Calculated properties

HgPbS2 (space group R-3m, No. 166)
functional: PBE
remark: doubtful
ΔH_f: -0.27 eV per atom

W2Si3Ge (space group Amm2, No. 38)
functional: PBEsol
ΔH_f: -0.32 eV per atom

GaCuSTe (space group Aem2, No. 39)
functional: PBEsol
ΔH_f: -0.35 eV per atom

AlGaN2 (space group P3m1, No. 156), P3m1 atomic arrangement with 12% mixed pairs
functional: PET-OMAD-S (machine-learned potential)
ΔH_f: -1.05 eV per atom

RbSn2PCl6 (space group P4/mmm)
functional: PET-OMat-S (machine-learned potential)
ΔH_f: -0.90 eV per atom

PtTiSe4 (space group P-3m1, No. 164)
functional: LDA
remark: doubtful: it includes the strain energy of another functional's geometry
ΔH_f: -0.75 eV per atom

cubic CsCdCl3 (space group Pm-3m)
functional: PBEsol
ΔH_f: -1.55 eV per atom
measured: CsCdCl3 (6-layer polytype, P63/mmc): formation enthalpy = -873 kJ/mol (powder, 298.1 K, solution calorimetry)

Al2Ga3InN6 (space group Cm, No. 8)
functional: r2SCAN
ΔH_f: -0.84 eV per atom

Ta2TiCo9 (space group P-3m1)
functional: PW91
remark: doubtful: it includes the strain energy of another functional's geometry
ΔH_f: -0.23 eV per atom

Mn3W3B (space group Fd-3m, No. 227)
functional: PBE
ΔH_f: -0.06 eV per atom

AgK5Te3 (space group P-62m, No. 189)
functional: PW91
ΔH_f: -0.82 eV per atom

Ge7Sn (space group Amm2)
functional: PBE
ΔH_f: 0.04 eV per atom